Calculated properties

At the r2SCAN+rVV10 level, MgSn3Ge4Te8 [R3m, No. 160] shows an atomic volume of 28 Å³ per atom. According to DFT (r2SCAN), TiSn3O6 [R3] has an incompressibility of 30 GPa. According to DFT (r2SCAN), ScGaAlN3 [Cc, No. 9] has a magnetic moment of 0.0 μ_B/atom. At the DFT (r2SCAN) level, Sc2O [I4_1/amd, No. 141] shows a λ⟨ω²⟩ (r2SCAN, with any SOC correction) of 292 meV², an Allen-Dynes logarithmic average frequency ω_ln (r2SCAN, any SOC correction included) of 27.0 meV and a thermodynamic critical magnetic field at 0 K of 0 mT. According to DFT (r2SCAN), InRhO3 [R-3] has a magnetic moment of 0.0 μ_B/atom. At the DFT (r2SCAN) level, CaWN2 [P6_3/mmc, No. 194] shows an atomic volume of 11 Å³ per atom. At the r2SCAN+DMFT at 600 K with no U on the anions level, VO2 [I4/m] (double counting: following, bands: r2scan, kelvin: 600, wavelength: 633) (remark: as a metal, which may be false) shows a paramagnetic band gap in the DMFT optical calculation of 0.0 eV, a R(633 nm) from DMFT of 17 %, an optical absorption coefficient α at λ = 633 nm (DMFT) of 16.6 per μm, a ratio of DMFT to DFT optical spectral weight up to 0.5 eV of 23 %, a DMFT solar absorptance of a flat metal surface of 78 % and a T_vis of a 10 nm metal film from DMFT of 76 %. In the lab, VO2 (monoclinic) shows a band gap of 0.6 eV (semiconducting phase, approximate value). According to r2SCAN+rVV10, MgZnSe2 [Pmc2_1, No. 26] (temperature: 300) has a c-axis lattice thermal conductivity at 300 K from the Boltzmann transport equation with r2SCAN of 11.42 W/(m K). At the DFT (r2SCAN) level, RbGaP2 [P2_1, No. 4] shows a formation energy per atom of -0.6 eV atom⁻¹. At the DFT (PBEsol) level, Ag3In8Ga [P422] (wavelength: 633, thickness: 10) shows a minimum plasma energy over polarizations of 6.60 eV, a ratio of the two largest principal plasma energies (smaller/larger) of 1, a R(633 nm) of 86 %, a LSPR quality factor −ε′/ε″ (λ = 633 nm) of 1.86, a perceptual lightness L* of 94 and an a* (+ red, − green) of 0.00. According to DFT (PBEsol), HfTi2Nb4Mo [R-3m, No. 166] has a mass density of 8.90 g/cc, an E_hull (compound itself excluded from the hull) of 36 meV per atom and a D(E_F) of 1.39 per eV per atom. At the r2SCAN, with independent particles level, TiRe4N3 [P-6m2, No. 187] shows a thin-film extinction coefficient (k) at λ = 365 nm of 2.56 and a film refractive index at 365 nm of 3.93. According to DFT (r2SCAN), Ge4NbWN8 [Pmma, No. 51] has an atomic volume of 12 Å³ per atom. At the Boltzmann equation in r2SCAN+rVV10 level, GeSbSe [Pnna, No. 52] (temperature: 300) shows an isotropic average of the lattice thermal conductivity tensor at 300 K (Boltzmann transport, r2SCAN meta-GGA) of 1.91 W/(m K), a lattice thermal conductivity along the least conductive direction at 300 K (BTE, r2SCAN) of 0.56 W/(m K), a κ_L,max/κ_L,min at 300 K (r2SCAN, BTE) of 4.77, a mean ratio of phonon line width to phonon frequency at 300 K (DFT-BTE, r2SCAN) of 1.20 % and a wave-like tunneling fraction of the lattice thermal conductivity at 300 K from the Boltzmann transport equation with r2SCAN of 4.78 %. At the r2SCAN+rVV10 level, WMoTe4(0001) surface [P-6m2, No. 187] shows a surface energy of 0.2 J/m². According to DFT (r2SCAN), CaPtRh2O6 [Cmmm, No. 65] has an atomic volume of 12 Å³ per atom. According to DFT (r2SCAN), sinoite (Si2ON2) has a mean linear thermal expansion coefficient at 300 K within the full quasi-harmonic approximation (r2SCAN) of 1.1 ppm/K and a fraction of the positive contribution to thermal expansion canceled by modes with negative Grüneisen parameters at 300 K (r2SCAN) of 35 %. As measured, it has a linear thermal expansion coefficient of 2.86 10⁻⁶/K (polycrystal, 100% dense, 293 to 473 K, differential dilatometry). According to r2SCAN+rVV10, rock-salt InSe [Fm-3m, No. 225] has an atomic volume of 25 Å³ per atom. According to hybrid DFT (HSE06), Li3AgTa2Nb2O12 [Pn-3, No. 201] has a magnetic moment of 0.0 μ_B/atom. According to r2SCAN+rVV10, from the Fermi surface, CaMg2Sn2 [P-3m1] has an average plasma frequency of 4.62 eV. At the full matrix elements in PBEsol, on HSE06's bands level, AgMg2AlTe4 [I-42m, No. 121] (carriers: holes) shows a hole mobility calculated with full matrix elements of 65 cm²/(V s). According to DFT (r2SCAN), MgMoO4 [C2/m, No. 12] has a high-frequency dielectric constant ε_∞ (r2SCAN) of 2.43. According to DFT (r2SCAN), ZrWRe2N6 [C2, No. 5] has a mass density of 10.56 g/cc, an E_hull (compound itself excluded from the hull) of -121 meV per atom and an atomization energy per atom of 6.47 eV atom⁻¹. At the DFT (r2SCAN) level, ZnZrTa2O8 [P-1, No. 2] shows a mass density of 8.42 g/cc and an atomization energy per atom of 6.78 eV atom⁻¹.